When orthorhombic ScGeNO<sub>2</sub> (space group No. 74) is calculated with DFT (PBEsol), the average volume per atom is 10 Å³/atom.
When rhombohedral zirconium titanium ruthenium nitride Zr<sub>2</sub>Ti<sub>2</sub>Ru<sub>3</sub>N<sub>7</sub> (space group No. 160) (-1% (0001) biaxial strain) is calculated with r²SCAN+SOC, the N(E) within ~0.4 eV of E<sub>F</sub> is 0.319 states/eV per atom.
We ran DFT (PBEsol) on tetragonal AgCu<sub>2</sub>PO<sub>4</sub> (space group No. 121) and found that its calculated energy band gap is 0.0 eV.
We ran HSE06 hybrid DFT on orthorhombic Mg<sub>2</sub>Zn<sub>3</sub>S<sub>2</sub>Se<sub>3</sub> (space group No. 44) (+1% (010) biaxial strain) and found that its maximum distance from Mg to its first-shell neighbors is 2.567 Å and its strain along the (010) plane normal is -0.746 %.
We ran r2SCAN meta-GGA on hexagonal strontium gallium arsenide SrGa<sub>2</sub>As<sub>2</sub> (space group No. 194) and found that its VRH shear modulus G is 40.33 GPa, its polycrystalline Young's modulus (Hill) is 98.17 GPa, its c<sub>11</sub> is 109.9 GPa, its c<sub>12</sub> is 34.32 GPa, its c<sub>13</sub> is 29.85 GPa and its c<sub>33</sub> is 112.8 GPa.
When Hf4Zn2In5 (space group P2/m) is calculated with DFT (PBEsol), the average volume per atom is 20 Å³/atom.
We ran PET-OMAD-S (machine-learned potential) on trigonal indium gallium nitride InGaN<sub>2</sub> (space group No. 156) and found that its VRH shear modulus G is 67.27 GPa, its polycrystalline Young's modulus (Hill) is 175.5 GPa, its c<sub>11</sub> is 239.5 GPa, its c<sub>12</sub> is 105.3 GPa, its c<sub>13</sub> is 89.46 GPa and its c<sub>33</sub> is 300.6 GPa.
We ran r2SCAN meta-GGA on orthorhombic In<sub>4</sub>GaAs<sub>3</sub>Sb<sub>2</sub> (space group No. 44) (+1.5% (010) biaxial strain) and found that its average volume per atom is 25 Å³/atom.
We ran B3LYP on willemite-type zinc germanate (remark: without LO-TO splitting) and found that its ω<sub>max</sub>(Γ) is 784 cm⁻¹. In experiments on it, the highest zone-centre phonon is 802 cm⁻¹ (micro-Raman).
When Hf2ZrVMn2Si4 (space group Cm) (+0.8% uniaxial strain along [010]) is calculated with r2SCAN meta-GGA, the lattice constant a is 9.529 Å, the unit-cell parameter b is 3.940 Å, the lattice parameter c is 9.262 Å, the density ρ is 7.855 g/cc, the average nearest-neighbour interatomic distance is 2.432 Å and the distance from manganese to the closest atom in its first coordination shell is 2.222 Å.
We ran HSE06 hybrid DFT on Zr2CuAsP (space group P3m1) and found that its calculated energy band gap is 0.0 eV.
When InAl3As2P2 (space group Pm) is calculated with r2SCAN meta-GGA, the average In-site bond length (4 nearest neighbors) is 2.560 Å.
When rhombohedral thallium copper indium chloride TlCu<sub>2</sub>InCl<sub>6</sub> (space group No. 148) (under uniaxial strain of -1.5% in the [11-20] direction) is calculated with WC, the calculated energy band gap is 1.3 eV.
When monoclinic WMoP2Sb2 (space group Cm, #8) (ε_biax = -2.4% in the (001) plane) is calculated with MACE-MPA-0 (machine-learned potential), the average volume per atom is 17 Å³/atom.
When Cd3Zn2Se3Te2 (space group Cm) is calculated with GLLB-SC, the electron band mass is 0.09 m_0.
When tetragonal Mn<sub>4</sub>NO (space group No. 109) is calculated with PET-OMat-S (machine-learned potential) (remark: not the ground state; doubtful: it relaxed to a cell whose proportions differ from the given one's by over 8%), the lowest zone-center optical phonon frequency (negative if imaginary) is -133.9 cm⁻¹.
When tetragonal intermetallic NiZn<sub>3</sub> (space group No. 139) (lattice fixed to that of NiAu<sub>3</sub>) is calculated with r2SCAN meta-GGA, the average nearest-neighbour interatomic distance is 2.810 Å and the average Zn-site bond length (12 nearest neighbors) is 2.818 Å.
We ran HSE06+D3 on orthorhombic In<sub>2</sub>O<sub>2</sub>ClBr (space group No. 25) and found that its average volume per atom is 21 Å³/atom.
We ran DFT (PBEsol) on CsLi2Cl3 (space group P-4m2) (on the lattice of CsLi2Br3) and found that its VRH shear modulus G is 6.79 GPa, its polycrystalline Young's modulus (Hill) is 16.48 GPa, its c<sub>11</sub> is 23.25 GPa, its c<sub>12</sub> is 0.20 GPa and its c<sub>13</sub> is 5.47 GPa.
When orthorhombic Tl<sub>2</sub>Ga<sub>2</sub>Se<sub>3</sub>S (space group No. 42) is calculated with r2SCAN meta-GGA, the electron band mass is 0.34 m_0.
When rhombohedral Cs2InBiI6 (space group R3) ([1-100], [0001] shear strain component = +0.75%) is calculated with HSE06 hybrid DFT (remark: doubtful: the result may have an error that comes from the set-up or the analysis), the electron band mass is 0.14 m_0.
We ran HSE12 on monoclinic C<sub>6</sub>H<sub>8</sub>N<sub>2</sub>O<sub>4</sub>S (space group No. 11) and found that its calculated minimum direct band gap is 5.129 eV.
We ran vdW-DF3-opt1 on rhombohedral Ag<sub>3</sub>NO<sub>3</sub>Se (space group No. 161) and found that its electron band mass is 0.50 m_0.
We ran PET-MAD-S 1.6 (machine-learned potential) on trigonal sodium calcium lutetium fluoride NaCaLuF<sub>6</sub> (space group No. 143) and found that its c<sub>44</sub> is 53.57 GPa, its Voigt-Reuss-Hill Poisson ratio ν<sub>VRH</sub> is 0.264, its polycrystalline longitudinal sound velocity is 5.238 km/s, its transverse acoustic velocity v<sub>T</sub> in polycrystalline form is 2.964 km/s and its Debye characteristic temperature from elastic data is 431.3 K.